Calculated properties

formula & space group & system & method & remark & result & expt. \\
\hline
CsAg$_2$BiS$_3$ & P2$_1$/c & - & r2SCAN+rVV10 & - & incompressibility 33 GPa & - \\
Tl2SrO2 & R-3m & - & r2SCAN+rVV10 & - & net magnetization 0.00 μB/atom & - \\
ordered AgIn$_{0.5}$Ga$_{0.5}$O$_2$ & P2/m & - & r2SCAN & - & ρ$_{calc}$ 7.24 g cm⁻³; decomposition energy ΔE$_d$ (compound minus competing phases) 28 meV/atom; cohesive energy per atom 4.10 eV atom⁻¹ & - \\
Tc$_2$FeCo & F$\bar{4}$3m & - & r2SCAN & - & cell volume per atom 13.3 Å^3/atom & - \\
Rb(O$_2$)$_3$ & C2/c & - & r2SCAN & - & shear modulus 8 GPa; Young's modulus 20 GPa & - \\
ScCu$_2$Si$_2$ & I4/mmm & - & r2SCAN & - & cell volume per atom 14.5 Å^3/atom & - \\
Y$_3$NiTe & C2/m & - & r2SCAN & - & elongation of the Wulff shape 1.55; ECS flatness 1.17; Wulff area ratio A$_{hkl}$/A$_{total}$ for the dominant form 33 %; Wulff-shape surface energy Σγ_hkl A$_{hkl}$/ΣA_hkl 0.721 J m⁻²; formation energy of a 5 nm nanoparticle -0.608 eV atom⁻¹; degree of sphericity of the equilibrium crystal habit 0.87 & - \\
CaTa$_2$O$_6$ & P$\bar{3}$1m & - & r2SCAN+rVV10 & - & shear modulus 58 GPa; Young's modulus 149 GPa & - \\
Mg$_2$HgSe$_3$ & P$\bar{4}$m2 & - & r2SCAN+rVV10 & - & net magnetization 0.00 μB/atom & - \\
K$_2$CaPbO$_4$ & P2/m & - & r2SCAN+rVV10 & - & formation energy -1.93 eV atom⁻¹ & - \\
chalcopyrite CdSiAs$_2$ & - & - & HSE06 & - & computed lowest direct bandgap 1.51 eV & band gap = 1.55 eV \\
Hf5Si4 & P41212 & (110) surface & r2SCAN & on (110), next to Hf & r2SCAN activation energy for dissociation of adsorbed H$_2$ 0.14 eV; E$_{TS}$(H$_2$ dissociation, r²SCAN) -0.22 eV & - \\
(110) HoTlIn surface & Cmmm & - & r2SCAN & - & work function Φ 3.99 eV & - \\
ZrV2Se4 & C2/m & neutral Se vacancy & r2SCAN+rVV10 & - & change in total supercell magnetisation on introducing a vacancy 1.12 Bohr magnetons & - \\
Mn$_2$Ga$_2$Sn & C2/m & - & r2SCAN & - & net magnetization 0.00 μB/atom & - \\
Ag$_8$Zn$_3$Sc$_4$VF$_{28}$ & P$\bar{1}$ & - & r2SCAN & the magnetic order is undecided & net magnetization 0.06 μB/atom & - \\